First-principles data

When GaN with 8.33% cation-site Lu doping in the layered-hexagonal (h-BN-type) phase, layers held planar (clamped to the wurtzite phase's (0001) plane at -3% biaxial strain, one quasi-random Ga44Lu4N48 cell) is calculated with r²SCAN+rVV10 (remark: not checked against measurements), the cell length a is 3.125 angstrom and the lattice parameter c is 5.880 angstrom.

We ran LDA on ZB Al0.67Sc0.33N:Zn (Zn on 12.5% of cation sites, compensating V_N on 4.17% of N sites) (stress-free, one quasi-random Al26Sc16Zn6N46 cell) (remark: not checked against measurements) and found that its cell length a is 4.521 angstrom.

In the lab, ZrN (Fm-3m) shows a = 4.577 Å (fcc). When rocksalt zirconium nitride is calculated with GGA-PBEsol, the cell length a is 4.552 angstrom.

We ran LDA on AlN with 16.7% cation-site Nd doping in the layered-hexagonal (h-BN-type) phase, layers held planar (stress-free, one quasi-random Al40Nd8N48 cell) (remark: not checked against measurements) and found that its cell length a is 3.414 angstrom and its lattice parameter c is 4.391 angstrom.

Measurements on Rh (Fm-3m) find a = 3.803 Å (fcc, 293 K). When cubic rhodium (Rh) (Fm-3m, no. 225) is calculated with r²SCAN, the cell length a is 3.806 angstrom.

When Y-doped wurtzite GaN with Y on 16.7% of cation sites ((0001) film at +3% biaxial strain, one quasi-random Ga40Y8N48 cell) is calculated with LDA (remark: not checked against measurements), the cell length a is 3.355 angstrom and the lattice parameter c is 5.076 angstrom.

When zinc blende ZnO doped with 50% Cd on the cation sites (stress-free, one quasi-random Zn24Cd24O48 cell) is calculated with r²SCAN+rVV10 (remark: not checked against measurements), the cell length a is 4.784 angstrom.

In experiments on Ba5Ga5Sn (P-6m2), a = 5.995, c = 10.86 Å (diffraction). When Ba5Ga5Sn (P-6m2) is calculated with r²SCAN, the cell length a is 6.039 angstrom and the c is 10.899 angstrom.

When polar orthorhombic (Pca21) HfO2 with Ti on 12.5% of the cation sites ((001) film at -2% biaxial strain, one quasi-random Hf28Ti4O64 cell) is calculated with r²SCAN+rVV10 (remark: not checked against measurements), the cell length a is 5.108 angstrom, the cell parameter b is 4.878 angstrom and the lattice parameter c is 5.079 angstrom.

We ran r²SCAN on HfO2, polar orthorhombic phase (Pca21) ((011) film at +2% biaxial strain) (remark: not checked against measurements) and found that its cell length a is 5.352 angstrom, its cell parameter b is 5.037 angstrom and its lattice parameter c is 5.080 angstrom.

When In/Lu co-substituted wurtzite AlN with cation-site fractions of 4.17% In and 4.17% Lu (stress-free, one quasi-random Al44In2Lu2N48 cell) is calculated with HSE (remark: not checked against measurements), the cell length a is 3.149 angstrom and the lattice parameter c is 5.020 angstrom.

We ran r²SCAN on wurtzite GaN with Lu on 33.3% of the cation sites ((0001) film at 0% biaxial strain, one quasi-random Ga32Lu16N48 cell) (remark: not checked against measurements) and found that its cell length a is 3.365 angstrom and its lattice parameter c is 5.280 angstrom.

When Pca2₁ Hf0.5Zr0.5O2 with 6.25% Ti on the cation sites ((111) film at +2% biaxial strain, one quasi-random Hf15Zr15Ti2O64 cell) is calculated with r²SCAN+rVV10 (remark: not checked against measurements), the cell length a is 5.306 angstrom, the cell parameter b is 5.056 angstrom and the lattice parameter c is 5.078 angstrom.

We ran GGA-PBEsol on hafnium-doped wurtzite ZnO (2.08% of the cation sites) with 2.08% compensating cation vacancies (stress-free, one quasi-random Zn46HfO48 cell) (remark: not checked against measurements) and found that its cell length a is 3.242 angstrom and its lattice parameter c is 5.202 angstrom.

When zinc blende AlN doped with 33.3% Cr on the cation sites (stress-free, one quasi-random Al32Cr16N48 cell) is calculated with GGA-PBEsol (remark: not checked against measurements; an electronic state is unsure), the cell length a is 4.387 angstrom.

When Pca2₁ Hf0.5Zr0.5O2 with 3.12% Zn on cation sites, compensated by vacancies on 1.56% of O sites ((001) film at -2% biaxial strain, one quasi-random Zr16Hf15ZnO63 cell) is calculated with LDA (remark: not checked against measurements), the cell length a is 5.086 angstrom, the cell parameter b is 4.895 angstrom and the lattice parameter c is 5.099 angstrom.

When layered hexagonal (held flat) Al0.75Sc0.25N with B on 8.33% of the cation sites (clamped to the wurtzite phase's (0001) plane at 0% biaxial strain, one quasi-random Al32Sc12B4N48 cell) is calculated with GGA-PBEsol (remark: not checked against measurements), the cell length a is 3.211 angstrom and the lattice parameter c is 4.530 angstrom.

In the lab, NiAl (B2, Pm-3m) at ambient pressure shows a = 2.88 Å (kappa-iii precipitate in cast nickel-aluminium bronze). When cubic nickel monoaluminide (NiAl) (Pm-3m, no. 221) (under a constant hydrostatic tension of 2 GPa) is calculated with GGA-PBEsol, the cell length a is 2.876 angstrom.

We ran LDA on perovskite BaZrO3 ((001) film at +3% biaxial strain, space group Ima2, pseudocubic axes a ≤ b) (remark: not checked against measurements; its symmetry isn't settled) and found that its a-axis length is 4.270 angstrom, its unit-cell edge length b is 4.270 angstrom, its c is 4.076 angstrom, its volume per formula unit is 74.32 Å³ and its average cation–anion–cation bond angle between linked octahedra is 169.9 deg.

We ran r²SCAN on a random bcc Mo0.917Nb0.083 alloy and found that its unit cell parameter a is 3.162 angstrom, its Mo-Mo bond length (average) is 2.735 angstrom, its ⟨d(Mo-Nb)⟩ is 2.755 angstrom and its Nb-Nb bond length (average) is 2.784 angstrom.

We ran LDA on a SrTiO3–CaZrO3 perovskite superlattice with (110) orientation (1 and 1 cation planes in turn, stress-free, space group Ccc2, pseudocubic axes a ≤ b) (remark: not checked against measurements) and found that its a-axis length is 3.887 angstrom, its unit-cell edge length b is 3.887 angstrom, its c is 4.007 angstrom, its volume per formula unit is 60.56 Å³, its average cation–anion–cation bond angle between linked octahedra is 152.3 deg and its maximum angular distortion of the unit cell from 90° is 0.1 deg.

When Ca/Si co-substituted wurtzite GaN with cation-site fractions of 12.5% Ca and 12.5% Si (stress-free, one quasi-random Ga36Ca6Si6N48 cell) is calculated with r²SCAN+rVV10 (remark: not checked against measurements), the cell length a is 3.220 angstrom and the lattice parameter c is 5.203 angstrom.

When rhombohedral NaSnS2 (R-3m, no. 166) is calculated with r²SCAN (remark: the lattice has imaginary phonons at 295 K in one or more functionals), the a_hex is 3.874 angstrom and the lattice parameter c (hexagonal setting) is 20.307 angstrom.

We ran GGA-PBEsol on an anatase TiO2/ZrO2 (100) superlattice (1 and 1 cation planes in turn, stress-free, space group P21/m, the ideal anatase cell's axes) (remark: not checked against measurements) and found that its a-axis length is 3.917 angstrom, its unit-cell edge length b is 3.845 angstrom, its c is 10.114 angstrom, its volume per formula unit is 38.03 Å³ and its maximum angular distortion of the unit cell from 90° is 2.9 deg.

When Sc-doped wurtzite AlN with Sc on 33.3% of cation sites ((0001) film at +2% biaxial strain, one quasi-random Al32Sc16N48 cell) is calculated with LDA (remark: not checked against measurements), the cell length a is 3.310 angstrom and the lattice parameter c is 4.750 angstrom.

When Pca2₁ Hf0.5Zr0.5O2 with 12.5% Bi on cation sites, compensated by vacancies on 3.12% of O sites (stress-free, one quasi-random Hf14Zr14Bi4O62 cell) is calculated with GGA-PBEsol (remark: not checked against measurements), the cell length a is 5.317 angstrom, the cell parameter b is 5.090 angstrom and the lattice parameter c is 5.114 angstrom.

When MgIn3 (Pm-3m) is measured, a = 4.6 Å (L1_2 (AuCu3 type)). When MgIn3 (Pm-3m) is calculated with GGA-PBEsol, the cell length a is 4.5727 angstrom.

When wurtzite ZnO with Ca on 8.33% of the cation sites ((0001) film at -3% biaxial strain, one quasi-random Zn44Ca4O48 cell) is calculated with r²SCAN+rVV10 (remark: not checked against measurements), the cell length a is 3.173 angstrom and the lattice parameter c is 5.387 angstrom.

In experiments on HfBe2 (P6/mmm), a = 3.787, c = 3.159 Å (AlB2 type). When HfBe2 (P6/mmm) is calculated with GGA-PBEsol (remark: the lattice has imaginary phonons at 295 K in one or more functionals), the cell length a is 3.7601 angstrom and the c is 3.1434 angstrom.

In experiments on Zr2Si (I4/mcm), a = 6.612, c = 5.294 Å (CuAl2 type (C16), X-ray diffraction). When tetragonal dizirconium silicide (Zr2Si) (I4/mcm, no. 140) is calculated with r²SCAN, the cell length a is 6.629 angstrom and the c is 5.298 angstrom.

When rutile TiO2 with 2 Al for Ti and 1 O vacancy in 8 formula units (lowest arrangement found, (110) film at +1% biaxial strain, space group Cm, the ideal rutile cell's axes a ≤ b) is calculated with r²SCAN+rVV10 (remark: not checked against measurements), the a-axis length is 4.543 angstrom, the unit-cell edge length b is 4.543 angstrom, the c is 2.984 angstrom, the volume per formula unit is 30.78 Å³ and the maximum angular distortion of the unit cell from 90° is 0.8 deg.

When Zn+Ta co-substituted AlN in the zinc blende structure (cation site fractions: Zn 33.3%, Ta 16.7%) (stress-free, one quasi-random Al24Zn16Ta8N48 cell) is calculated with r²SCAN (remark: not checked against measurements), the cell length a is 4.523 angstrom.